| Crystal | Space group | Case | Functional | Remark | Result | experimental value |
|---|---|---|---|---|---|---|
| Al3GaIn2Sb6 | P1 | - | GW (G₀W₀@HSE06) | - | calculated widest band gap in the vicinity of the Fermi level 1.352 eV; calculated E_LUMO − E_HOMO 1.352 eV | - |
| Ba2Ag2CoO2Se2 | I4/mmm | - | hybrid DFT (HSE06) | - | largest atomic spin magnetic moment 2.661 μ_B | ordered moment = 3.97 μB (for Co, 5 K, powder neutron diffraction) |
| (110) Ga4La9 surface | I4/m | 8.6 Å thick film | DFT-PBEsol | - | surface energy σ 1.03 J m⁻² | - |
| Al3Ni4Hf | P4/mmm | point defect Cd_{Al} (site 3 of 3), sublattice concentration 1/12 | DFT (r2SCAN) | - | density of states N(E) averaged over approximately EF ± 0.4 eV 0.517 states/eV per atom | - |
| AlGa2In3As6 | Pmm2 | point defect Vac_{Ga}⁰, 24-atom simulation cell, with respect to the elemental phases | DFT-PBEsol | doubtful | defect formation enthalpy ΔHf 3.15 eV | - |
| TiIrCoGe | I-4m2 | (100) surface, 7.7 Å film | DFT-PBEsol | - | E_vac − EF 4.41 eV | - |
| SnCoHf2 | P21/m | - | DFT-PBEsol | - | average volume per atom 19.0 Å^3/atom | - |
| Ag3Ca3As2Sb | P31m | point defect Ag_{Ca}⁰, calculated in a cell of 27 atoms | DFT (r2SCAN) | - | calculated E_LUMO − E_HOMO 0.000 eV | - |